* YIrNiP$_{2}$ (I$\bar{4}$m2): OFR2 V/N 14.8 Å³/atom
* YScN$_{2}$ (P3m1): PBEsol V/N 12.7 Å³/atom
* hexagonal iron(II) telluride: CHGNet 0.3.0 (machine-learned potential) V/N 18.4 Å³/atom [experimental value: volume 17.67 Å³/atom (diffraction)]
* InAl$_{2}$NP$_{2}$ (Imm2), pressure: 8 GPa: PBEsol V/N 17.0 Å³/atom
* ordered In$_{0.6}$Ga$_{0.2}$Al$_{0.2}$N (R3m), biaxially strained by -1.5% in the (10$\bar{1}$0) plane: HSE06 V/N 13.4 Å³/atom
* Al$_{4}$N$_{3}$P (Pm): PET-OMat-S (machine-learned potential) V/N 12.7 Å³/atom
* ScAuCu (Cmcm): PBEsol V/N 16.9 Å³/atom
* ordered Rb$_{0.5}$Cs$_{0.5}$ZnP (P$\bar{3}$m1): HSE06 V/N 27.7 Å³/atom
* VSe (P63/mmc), -2% uniaxial strain along [0001]: r2SCAN-L (remark: not the ground state) V/N 18.6 Å³/atom [experimental value: unstrained VSe (P63/mmc): volume 16.59 Å³/atom (diffraction)]
* Co$_{2}$AsPO$_{8}$ (P$\bar{1}$): r2SCAN+rVV10 V/N 9.8 Å³/atom
* V$_{3}$CuAg (Cmcm): PBEsol V/N 13.4 Å³/atom
* Pt$_{5}$PdGe$_{2}$Si (Amm2): OFR2 V/N 14.9 Å³/atom
* MgLaPd2Ge (I-4m2): MS2 V/N 20.1 Å³/atom
* ordered WReTe$_{0.5}$S$_{0.5}$Se$_{3}$ (Pm): rev-vdW-DF2 V/N 21.2 Å³/atom
* yttrium orthoaluminate (R$\bar{3}$c), biaxially strained by -1.2% in the (0001) plane: r2SCAN V/N 9.9 Å³/atom [experimental value: unstrained YAlO3 (P63/mmc): volume 12.34 Å³/atom (diffraction)]
* A15 V$_{3}$Al, +0.75% strain applied along the [110] axis: MACE-MPA-0 (machine-learned potential) V/N 13.9 Å³/atom
* Pd$_{4}$Zn$_{3}$Al (I4/mmm): r2SCAN V/N 14.0 Å³/atom
* Ba$_{2}$CuO$_{3}$ (Immm), -1% strain applied along the [001] axis: r2SCAN+rVV10 V/N 16.7 Å³/atom
* ordered Mg$_{0.5}$Zn$_{0.5}$O (I4$_{1}$/amd), -2.4% strain applied along the [001] axis: rigid-ion Morse (force field) V/N 9.2 Å³/atom
* Li$_{2}$SrSnTe$_{2}$Se$_{2}$ (Fmm2): PET-OMat-S (machine-learned potential) V/N 29.3 Å³/atom
* Zr$_{4}$AuGaN$_{2}$ (P$\bar{6}$m2): MACE-MPA-0 (machine-learned potential) V/N 16.4 Å³/atom
* InAl3As3P (Pm): PET-MAD-S 1.6 (machine-learned potential) V/N 23.6 Å³/atom
* AgLi4NBr2 (R-3m): MACE-MPA-0 (machine-learned potential) V/N 16.8 Å³/atom
* HfPtNiZn (Imm2): PBEsol V/N 14.8 Å³/atom
* Zr3S5Te (P31m): r2SCAN+rVV10 V/N 24.9 Å³/atom
* LaGa$_{2}$Sb (P4/mmm): MACE-MPA-0 (machine-learned potential) V/N 24.7 Å³/atom
* InGa$_{2}$N$_{3}$ (Imm2), biaxially strained by +2% in the (100) plane: GAM V/N 13.9 Å³/atom
* W4Nb3Mo (Cm), +1.5% biaxial strain in the (001) plane: HSE06 V/N 16.6 Å³/atom
* CaCuRuGe$_{2}$ (I$\bar{4}$m2): PET-OMat-S (machine-learned potential) V/N 18.0 Å³/atom
* CaYAuAg (F$\bar{4}$3m): OFR2 V/N 22.7 Å³/atom
* gallium(III) oxide (R3m), biaxially strained by -0.5% in the (0001) plane: r2SCAN V/N 10.2 Å³/atom [experimental value: unstrained Ga2O3 (C2/m): volume 10.44 Å³/atom (273 K, diffraction)]
* CsCl-type RhIn (Pm-3m): PBEsol V/N 16.2 Å³/atom [experimental value: volume 16.32 Å³/atom (diffraction)]